Experiment gives HgTe (coloradoite, F-43m) a density of 8.0855 g/cm³ (X-ray). cinnabar-type mercury telluride was studied in GGA-PBE, where its lattice constant a equals 4.744 Å, its lattice constant c equals 10.40 Å, its density equals 8.062 g/cm³, its mean distance to the nearest neighbour equals 2.737 Å, its shortest distance from Hg to its first shell of neighbours equals 2.737 Å and its longest distance from Hg to its first shell of neighbours equals 2.737 Å.
GaAlNAs (space group P3m1) was studied in SCAN (remark: doubtful: it includes the strain energy of another functional's geometry), where its energy of formation equals -0.4 eV/atom.
In experiments on unstrained LaCN2Cl (P21/m), the volume is 15.92 Å³/atom (diffraction). Within PET-OMAD-S (machine-learned potential), LaCN2Cl (space group P21/m, No. 11) (+1.5% biaxial strain in the (001) plane) is found to have a volume of 16 Å³/atom.
Within r²SCAN, an isolated sheet of In3Se2S is found to have a lattice constant a of 3.985 Å, a lattice constant b of 20.69 Å, a mean distance to the nearest neighbour of 2.600 Å and a height between the outermost atoms of 5.400 Å.
Within GGA-PBE, ZrPd4AuZn2 (space group R-3m, No. 166) (at 10 GPa) is found to have a change in volume of -5.983 %.
HfP2S6 (space group Fdd2, No. 43) was studied in PET-MAD-S 1.6 (machine-learned potential) (remark: without LO-TO splitting), where its top optical phonon equals 594 cm-1.
BST50 (space group R3m, No. 160) (+1% biaxial strain in the (0001) plane) was studied in PET-OMAD-S (machine-learned potential), where its energy relative to the unstrained cell equals 2.390 meV/atom and its mean in-plane stress, positive in tension equals 3.108 GPa.
Within GGA-PBE, Ti4In2SiO (space group P-3m1, No. 164) is found to have a calculated band gap of 0.0 eV.
ordered Sn0.625Si0.375 (space group P3m1, No. 156) was studied in GGA-PBE, where its volume equals 30 Å³/atom.
β-CoGa (-2.4% uniaxial strain along [110]) was studied in AM05, where its lowest optical phonon at the zone centre (negative if imaginary) equals 239.3 cm⁻¹.
ScCu2InO4 (space group P2/m, No. 10) (-4.5% uniaxial strain along [100]) was studied in GGA-PBEsol, where its volume equals 13 Å³/atom.
Within GGA-PBE, CuMo3 (space group R-3m, No. 166) is found to have a volume of 15 Å³/atom.
ThCr2Si2-type PrCo2Si2 was studied in GGA-PBE (remark: doubtful: the cell may not be fully relaxed), where its volume equals 15 Å³/atom.
TaVCN (space group P3m1, No. 156) (+1.5% biaxial strain in the (10-10) plane) was studied in GGA-PBEsol, where its density of states within about 0.2 eV of the Fermi level equals 0.685 states/eV per atom, its mean Fermi velocity equals 2.804 10⁵ m/s, its energy relative to the unstrained cell equals 9.628 meV/atom and its mean in-plane stress, positive in tension equals 10.24 GPa.
Within GGA-PBE, zirconium diselenide (space group Fm-3m, No. 225) is found to have a volume of 24 Å³/atom.
Within r²SCAN+D3(BJ), W4S3Se4Te (space group P3m1) is found to have an energy of formation of -0.7 eV/atom.
Experiment gives CaMg2Bi2 (P-3m1) a bulk modulus of 37 GPa (synchrotron XRD in a diamond anvil cell). Within MACE-MPA-0+D3(BJ) (machine-learned potential), CaMg2Bi2 (space group P-3m1, No. 164) is found to have a bulk modulus of 40 GPa.
Within SevenNet-0 (machine-learned potential), Ti3Co3Ge2Si (space group P-6) (-1% biaxial strain in the (0001) plane) is found to have a volume of 13 Å³/atom.
Within rSCAN, Nb3MoCo12 (space group P4/mmm, No. 123) (+2% biaxial strain in the (001) plane) is found to have a density of states within about 0.4 eV of the Fermi level of 0.974 states/eV per atom.
Within GGA-PBEsol, AgBSi (space group P63/mmc, No. 194) is found to have an energy of formation of 0.4 eV/atom.
Within r²SCAN+D3(BJ)-ATM, MgZnHgTe3 (space group C222, No. 21) (remark: doubtful: it includes the strain energy of another functional's geometry) is found to have an energy of formation of -0.6 eV/atom.
Within r²SCAN, GdMn2AlAs (space group I4mm) is found to have a net moment of 2.4 μB/atom.
Hf3SnO8 (space group Amm2, No. 38) (-1.5% uniaxial strain along [001]) was studied in PET-OMat-S (machine-learned potential), where its energy relative to the unstrained cell equals 1.860 meV/atom and its uniaxial stress, positive in tension equals -3.579 GPa.
LiAlGe (space group F-43m) was studied in r²SCAN (remark: without LO-TO splitting), where its top optical phonon equals 343 cm-1.